LiSmGe2 (Pnma): theory against experiment

Volume
- calculated, DFT (r2SCAN): 20.11 Å³/atom
- expt.: 19.92 Å³/atom (200 K, diffraction)